DFT results

r²SCAN+U run on YCuO3 [Pnma] finished: volume = 11.3 Å3/atom
r²SCAN+rVV10 run on Tb7Cu3Te12 [P1] finished: volume = 30.8 Å3/atom
r2SCAN meta-GGA run on Ti2Pt2GeSi [P-4m2] finished: volume = 17.2 Å3/atom
r²SCAN+rVV10 run on TlCl (thallium chloride) [I41/amd] finished: volume = 29.8 Å3/atom [experiment: TlCl (Pm-3m): volume 29.68 Å³/atom (diffraction)]
DFT (PBEsol) run on Ti14C13Bi [R3m] finished: volume = 10.6 Å3/atom
r2SCAN meta-GGA run on Pd3AsS5 [P212121] finished: volume = 18.6 Å3/atom
r2SCAN meta-GGA run on KBa2CuB12Se2 [C2221] finished: volume = 13.7 Å3/atom
r2SCAN meta-GGA run on L12 TiCo3 [Pm-3m] finished: volume = 11.5 Å3/atom [experiment: volume 11.38 Å³/atom (diffraction)]
r2SCAN meta-GGA run on TiV2Tc2Co [P42/mmc] finished: volume = 13.6 Å3/atom
r2SCAN meta-GGA run on Ta3W12MoN24 [P-31m] finished: volume = 11.1 Å3/atom
PBE0 run on LiInS2 (lithium thioindate) [Pna21] finished: volume = 22.8 Å3/atom [experiment: volume 22.43 Å³/atom (diffraction)]
r2SCAN meta-GGA run on Zr2BeB3 [R-3] finished: volume = 11.0 Å3/atom